## rhombohedral Al4C3 (R-3m, No. 166), +1.6% biaxial strain in the (0001) plane
PET-OMat-S (machine-learned potential) results
volume: 12.0 Å³ per atom
measured: unstrained Al4C3 (R-3m): volume = 11.42 Å³/atom (diffraction)

## Sr2GaSbO6 (Fm-3m, No. 225)
DFT-PBE results
theoretical smallest direct gap: 1.116 eV

## HfGeO4 (P-4m2, No. 115)
SevenNet-0 (machine-learned potential) results
remark: without LO-TO splitting
top optical phonon: 703 cm⁻¹

## niobium sulfide (NbS2), free-standing 2D crystal
GFN1-xTB (tight binding) results
density of states within about 0.2 eV of the Fermi level: 1.476 states/eV per atom
mean in-plane Young's modulus of the sheet: 48.34 N/m